compound	space group	system	functional	remark	highest zone-center phonon [cm-1]	expt.
GaAl$_2$BN$_4$	Pm	-	PET-OMAD-S (machine-learned potential)	without LO-TO splitting	903	-
Sr$_2$PdO$_3$	Immm	under biaxial strain of +0.75% in the (100) plane	PBE	without LO-TO splitting	565	-
2H-tungsten(IV) selenide	-	under biaxial strain of -0.75% in the (0001) plane	PBE+D3(BJ)	without LO-TO splitting	307	unstrained WSe2 (P63/mmc): highest zone-centre phonon 310 cm⁻¹ (resonant Raman scattering)
rhombohedral elemental antimony	-	under biaxial strain of -0.5% in the (0001) plane	PBE	without LO-TO splitting	153	unstrained Sb (A7 (Sb-I), R-3m): highest zone-centre phonon 149.8 cm⁻¹ (300 K, Raman spectroscopy)
CsBaI$_3$	Pm-3m	-	AM05	without LO-TO splitting	134	-
Pb2ZrGeO6	Amm2	-3.6% biaxial strain in the (100) plane	PBEsol	without LO-TO splitting	714	-
Se	P3121	-	CHGNet 0.3.0+D3(BJ) (machine-learned potential)	without LO-TO splitting	220	highest zone-centre phonon 237 cm⁻¹ (trigonal selenium, single crystal, A1, Raman)
Cs$_2$PdF$_6$	Fm-3m	-	PBEsol	without LO-TO splitting	586	-
PtNi4Si5	P4/mmm	-	PBEsol	without LO-TO splitting	365	-
In$_2$GaSb$_3$	I-4m2	-	r2SCAN	without LO-TO splitting	210	-
ZnSeO$_4$ (zinc selenate)	F-43m	-	PBEsol	without LO-TO splitting	824	-
ordered HgCl$_{0.5}$I$_{0.5}$	I4mm	uniaxial strain ε = +3% along [110]	r2SCAN+D3(BJ)	without LO-TO splitting	252	-
SnGeO4	Cmmm	+1.8% shear strain between [001] and [010]	PBEsol	without LO-TO splitting	774	-
ordered Ba$_{0.5}$Sr$_{0.5}$Ti$_{0.5}$Zr$_{0.5}$O$_3$	F-43m	-	MACE-MPA-0 (machine-learned potential)	without LO-TO splitting	773	-
CuGaS$_2$ (copper thiogallate)	P4/mmm	uniaxial strain ε = +2% along [001]	PBEsol	without LO-TO splitting	291	unstrained CuGaS2 (chalcopyrite, I-42d): highest zone-centre phonon 372 cm⁻¹ (Raman spectroscopy)
ordered Zr$_{0.125}$Ti$_{0.875}$Si	Pmmm	-	PET-OMAD-S (machine-learned potential)	without LO-TO splitting	382	-